- Ag2CO3 (disilver carbonate) (No. 12): DFT (PBE) cell volume per atom 14.0 Å^3/atom; vs experimental value: Ag2CO3 (P21/m): volume = 12.57 Å³/atom (diffraction)
- Hg6SSe4Te (No. 156): PET-OMat-S (machine-learned potential) cell volume per atom 31.2 Å^3/atom
- HfZr2TiO8 (Pmm2), at 5 GPa: DFT-LDA longest Zr bond length in the first coordination shell 2.383 Å, (V − V_0)/V_0 -2.340 %
- TlScS2 (No. 194), -1% biaxial strain in the (0001) plane: r2SCAN meta-GGA ⟨ε_∞⟩ 8.388, long-wavelength index of refraction (isotropic average) 2.896
- VMo2NbO8 (No. 47), at 12 GPa: r2SCAN meta-GGA (remark: doubtful) calculated E_gap 0.00 eV
- CdHgPb3Se5 (No. 44): DFT (PBE) cell volume per atom 36.4 Å^3/atom
- Sn3Se5S, sheet, +2% biaxial strain in its plane: revPBE (remark: doubtful) electron affinity χ 5.29 eV
- AlSb (aluminium antimonide): DFT (PBE) a 6.218 Å, crystal density 4.109 g cm⁻³, mean nearest-neighbour (NN) spacing 2.693 Å; vs experimental value: a = 6.136 Å (sphalerite, 298 K), density = 4.26 g/cm³ (300 K)
- In4AlSb2As3 (No. 5): LAK (remark: doubtful: it includes the strain energy of another functional's geometry) formation energy from the elements -0.38 eV per atom
- TbTe2 (P4/nmm), +0.75% biaxial strain in the (001) plane: SevenNet-0 (machine-learned potential) cell volume per atom 29.6 Å^3/atom
- WMoNi2 (No. 25), -0.8% biaxial strain in the (100) plane: DFT (PBEsol) DOS within ~0.2 eV of E_F 0.850 states/eV per atom, strain energy 2.559 meV atom⁻¹, average of the two in-plane principal stresses (tension taken as positive) -3.873 GPa
- TaNb2CP2 (No. 8): SevenNet-l3i5 (machine-learned potential) arithmetic mean of the Voigt and Reuss shear moduli 96.22 GPa, E_VRH 252.6 GPa, Poisson's ratio (Hill) 0.313, polycrystalline P-wave velocity 6.524 km s⁻¹, shear sound speed (polycrystalline) 3.406 km s⁻¹, θ_D from elastic constants 463.1 K
- LaTiFe4Si4 (No. 12): SevenNet-0 (machine-learned potential) compression modulus 162 GPa
- YScTa2O8 (No. 5): DFT (PBE) crystal density 7.231 g cm⁻³, mean nearest-neighbour (NN) spacing 1.968 Å, a 6.901 Å, lattice parameter b 10.90 Å, c 5.031 Å, angle between the a and c axes of the conventional cell 130.8 degrees
- ZrS2 (P63/mmc): PBE+D2 calculated E_gap 0.00 eV; vs experimental value: ZrS2 (1T, P-3m1): band gap = 1.68 eV
- K2NiO2 (I4/mmm), -2.4% biaxial strain in the (001) plane: DFT (PBEsol) frequency of the lowest Γ-point optical mode (negative values denote imaginary frequencies) 90.87 1/cm
- GeTiO4 (No. 216): DFT (PBE) (remark: doubtful) hole effective mass m_h* harmonically averaged over directions 2.311 m0
- GeZrO4 (R-3m): DFT (PBE) average electron effective mass 0.45 m0
- SiGe (No. 51), +1.2% uniaxial strain along [001]: DFT (PBE) cell volume per atom 22.1 Å^3/atom
- SnGeSiN4 (Pm), +3% biaxial strain in the (100) plane: DFT (PBE) average electron effective mass 0.24 m0
- cubic perovskite CaNbO3 (No. 221): r2SCAN meta-GGA DOS within ~0.2 eV of E_F 0.239 states/eV per atom, arithmetic mean of the Voigt and Reuss shear moduli 70.05 GPa, E_VRH 187.5 GPa, elastic stiffness constant C11 386.1 GPa, elastic stiffness constant C12 97.33 GPa, elastic stiffness constant C44 41.17 GPa
- ScIn3N4 (No. 221), -1.2% uniaxial strain along [111]: DFT (PBE) cell volume per atom 12.6 Å^3/atom
- Pb2TiBiO6 (No. 225): DFT-LDA formation energy from the elements -1.89 eV per atom
- VSe2 (vanadium(IV) selenide), 2D form: r2SCAN meta-GGA (remark: doubtful) DOS within ~0.2 eV of E_F 0.443 states/eV per atom, maximum local spin moment 1.265 μB